Task: estimate the DFT (PBEsol) result for Mn6N [P-31m] (+1.6% biaxial strain in the (0001) plane, other dimensions held).
Answer: mean density of states in a window of roughly ±0.2 eV centred on E<sub>F</sub> 1.104 states/eV per atom, strain energy 10.88 meV/atom and mean in-plane stress σ<sub>∥</sub> (positive = tensile) 10.61 GPa

Experimentally, GeTe (Fm-3m) has a volume of 27.27 Å³/atom (diffraction).
Task: estimate the DFT-LDA result for α-GeTe.
Answer: average volume per atom 25.4 Å3/atom

Q: What does DFT-LDA give for ordered Ge<sub>0.8</sub>Sn<sub>0.2</sub>Te [#166]?
A: The calculated E<sub>g</sub>^dir is 0.216 eV.

Q: What does PET-OMat-S (machine-learned potential) give for W2Mo2Ru3Pt [Cmm2]?
A: The minimum optical phonon frequency ω<sub>min</sub> at the Γ point (imaginary modes negative) is -25.85 cm^-1.

Q: What does PET-OMAD-S (machine-learned potential) give for Ni<sub>2</sub>Ti [#227] (uniaxial strain ε = -1.6% along [001])?
A: The average volume per atom is 12.0 Å3/atom.

Q: What does HSE06 hybrid DFT give for PdCuAs [#216]?
A: The ΔE<sub>f</sub> is -0.20 eV atom⁻¹.

Q: What does DFT (PBEsol) give for Ga<sub>4</sub>In<sub>2</sub>As<sub>3</sub>Sb<sub>3</sub> [#156] (remark: without LO-TO splitting)?
A: The highest optical phonon frequency at Γ is 249 cm^-1.

Task: estimate the DFT (PBEsol) result for Mg<sub>3</sub>BaSe<sub>4</sub> [#194].
Answer: minimum optical phonon frequency ω<sub>min</sub> at the Γ point (imaginary modes negative) 31.84 cm^-1, average high-frequency dielectric constant 6.845 and static refractive index n(0) averaged over directions 2.616

Q: What does DFT (PBEsol) give for MgAg2SiS4 [I-42m]?
A: The minimum optical phonon frequency ω<sub>min</sub> at the Γ point (imaginary modes negative) is 50.16 cm^-1, the average high-frequency dielectric constant is 6.101, the static refractive index n(0) averaged over directions is 2.470 and the refractive index difference n<sub>e</sub> − n<sub>o</sub> is 0.139.

Task: estimate the DFT (PBEsol) result for GaAu<sub>2</sub>Y<sub>3</sub> [#123] (uniaxial strain ε = +1.5% along [100]).
Answer: average volume per atom 22.4 Å3/atom

Task: estimate the r2SCAN+D4 result for ordered BeZnTe<sub>0.5</sub>S<sub>1.5</sub> [#8].
Answer: calculated E<sub>g</sub>^dir 2.527 eV

Task: estimate the DFT (PBEsol) result for SnPb<sub>2</sub>Mg<sub>2</sub>S<sub>5</sub> [#160] (uniaxial strain ε = -2.4% along [0001]).
Answer: minimum optical phonon frequency ω<sub>min</sub> at the Γ point (imaginary modes negative) 39.24 cm^-1

Q: What does DFT (PBEsol) give for W2IrRh [I4/mmm]?
A: The K<sub>0</sub> is 344 GPa.

Task: estimate the HSE06 hybrid DFT result for MoTi<sub>2</sub>C<sub>2</sub>Si [#186].
Answer: mean density of states in a window of roughly ±0.4 eV centred on E<sub>F</sub> 0.265 states/eV per atom

Q: What does DFT-LDA give for ordered Cd<sub>0.5</sub>Zn<sub>0.5</sub>O [#115]?
A: The average volume per atom is 13.2 Å3/atom.

Q: What does DFT (PBEsol) give for ordered Mg<sub>0.5</sub>Hg<sub>0.5</sub>Te [#156]?
A: The average volume per atom is 34.0 Å3/atom.

Task: estimate the DFT (PBEsol) result for AuNaRb<sub>3</sub>ICl<sub>2</sub> [#6].
Answer: average volume per atom 35.9 Å3/atom

Q: What does HSE06 hybrid DFT give for Rh<sub>2</sub>W [#71]?
A: The K<sub>0</sub> is 317 GPa.

Q: What does r2SCAN meta-GGA give for RhTi<sub>2</sub> [#139] (uniaxial strain ε = -2% along [001])?
A: The average transverse strain is 0.579 %.

Q: What does DFT (PBEsol) give for PoGa<sub>2</sub>S<sub>4</sub> [#87] ((001) biaxial strain, ε<sub>∥</sub> = +3.6%, ε<sub>⊥</sub> = 0)?
A: The minimum optical phonon frequency ω<sub>min</sub> at the Γ point (imaginary modes negative) is 90.26 cm^-1, the average high-frequency dielectric constant is 7.233, the static refractive index n(0) averaged over directions is 2.689 and the refractive index difference n<sub>e</sub> − n<sub>o</sub> is -0.391.

Q: What does PET-OMat-S (machine-learned potential) give for Sn<sub>5</sub>MgTe<sub>6</sub> [#12]?
A: The minimum optical phonon frequency ω<sub>min</sub> at the Γ point (imaginary modes negative) is 18.65 cm^-1.

Task: estimate the HSE06 hybrid DFT result for GaPtCoTi [#119] (8 GPa) (remark: without LO-TO splitting).
Answer: highest optical phonon frequency at Γ 308 cm^-1

Q: What does r2SCAN meta-GGA give for GaZn<sub>2</sub>Cd [#123]?
A: The mean density of states in a window of roughly ±0.2 eV centred on E<sub>F</sub> is 0.239 states/eV per atom, the Drude ħω_p (rms average over x, y and z) is 8.732 eV, the in-plane Drude plasma frequency is 9.885 eV, the c-axis Drude plasma frequency is 5.770 eV, the ρ<sub>0λ</sub> averaged over transport directions is 9.754 10⁻¹⁶ Ω m² and the in-plane ρλ product is 7.728 10⁻¹⁶ Ω m².

Task: estimate the r2SCAN+D4 result for AgBa<sub>2</sub>O<sub>4</sub> [#139].
Answer: mean density of states in a window of roughly ±0.2 eV centred on E<sub>F</sub> 0.107 states/eV per atom

Task: estimate the PET-OMAD-S (machine-learned potential) result for InAgZr<sub>2</sub> [#65].
Answer: K<sub>0</sub> 101 GPa

Task: estimate the HSE06 hybrid DFT result for Ti2Pt2NiCuAl2 [P-4m2] (remark: without LO-TO splitting).
Answer: highest optical phonon frequency at Γ 345 cm^-1

Task: estimate the r2SCAN+D3(BJ)+SOC result for SrBa<sub>2</sub>O<sub>3</sub> [#63] (6 GPa).
Answer: average volume per atom 17.9 Å3/atom

Q: What does r2SCAN meta-GGA give for ThLi<sub>2</sub>GeSe<sub>3</sub>S [#6]?
A: The average volume per atom is 23.2 Å3/atom.

Task: estimate the WC result for GaCaBa<sub>2</sub>O [#123].
Answer: average volume per atom 28.0 Å3/atom

Q: What does mBJ give for Zn<sub>5</sub>MgS<sub>3</sub>Se<sub>3</sub> [#156]?
A: The m<sub>e</sub>* is 0.25 mₑ.

Q: What does r2SCAN meta-GGA give for HfNbB<sub>2</sub> [#38] (cell parameters taken from NbWB<sub>2</sub>)?
A: The mean NN distance is 2.109 angstrom and the ⟨d⟩ from the Hf site to its 7 NNs is 2.409 angstrom.

Q: What does DFT (PBEsol) give for InRhIrTa [#119]?
A: The mean density of states in a window of roughly ±0.2 eV centred on E<sub>F</sub> is 0.407 states/eV per atom, the average electron speed at the Fermi level is 2.975 10⁵ m/s, the Voigt–Reuss–Hill shear modulus is 92.25 GPa, the aggregate Young's modulus Y (VRH) is 245.6 GPa, the C11 is 308.2 GPa and the C12 is 206.9 GPa.